Calculated properties

* tetragonal F6 Fe1 Mn1 [I4/mmm]: r2SCAN+U theoretical density 3.24 g/cm³, energy relative to competing phases 38 meV/atom
* rhombohedral Cs3 Gd1 I6 [R$\bar{3}$c]: DFT (PBE) theoretical density 3.83 g/cm³, energy relative to competing phases -20 meV/atom, E$_{coh}$ 2.93 eV/atom
* tetragonal As1 La1 Zr1 [I4/mmm]: DFT (r2SCAN) net spin moment 0.00 Bohr magnetons per atom
* orthorhombic Bi1 O3 Sr1 [Pnma]: DFT (r2SCAN) theoretical density 7.38 g/cm³, energy relative to competing phases 23 meV/atom, E$_{coh}$ 4.49 eV/atom, D(E$_F$) 0.19 per eV per atom
* tetragonal Ge2 Os1 [P4/mmm]: DFT (r2SCAN) mean atomic volume 16.4 A^3/atom
* cubic Na2 O6 Ru1 Ta1 [Fm$\bar{3}$m]: DFT (r2SCAN) mean atomic volume 11.7 A^3/atom
* rhombohedral Ni1 O3 Te1 [R$\bar{3}$]: r2SCAN+rVV10 maximum local magnetic moment 1.62 Bohr magnetons, saturation magnetisation μ_0M_s 0.00 T, energy gain of the FM state over the most stable alternative spin configuration -17.9 meV per magnetic atom; vs measured: Ni1 O3 Te1 (Pnma): ordered moment = 1.88 μB (for Ni, along b, 2.5 K, neutron powder diffraction)
* monoclinic B1 Li1 O6 Si2 [C2]: DFT (r2SCAN) enthalpy of formation -2.81 eV/atom